Benchmark for Ba3Cd2Sb4 (C2/m)

### Volume
| source | value | notes |
|---|---|---|
| PET-OMat-S (machine-learned potential) | 36.07 Å³/atom | calculated |
| SevenNet-0 (machine-learned potential) | 36.47 Å³/atom | calculated |
| r²SCAN+D4+SOC | 35.01 Å³/atom | calculated |
| RPBE | 36.86 Å³/atom | calculated |
| HSE06 | 35.3 Å³/atom | calculated |
| HSE12 | 35.4 Å³/atom | calculated |
| SCAN+rVV10 | 34.61 Å³/atom | calculated |
| PBEsol | 33.69 Å³/atom | calculated |
| r²SCAN+rVV10 | 34.77 Å³/atom | calculated |
| LDA+U | 32.7 Å³/atom | calculated |
| r²SCAN | 35.51 Å³/atom | calculated |
| WC | 33.86 Å³/atom | calculated |
| AM05 | 34.31 Å³/atom | calculated |
| PBE | 36.04 Å³/atom | calculated |
| lab | 34.31 Å³/atom | 120 K, diffraction |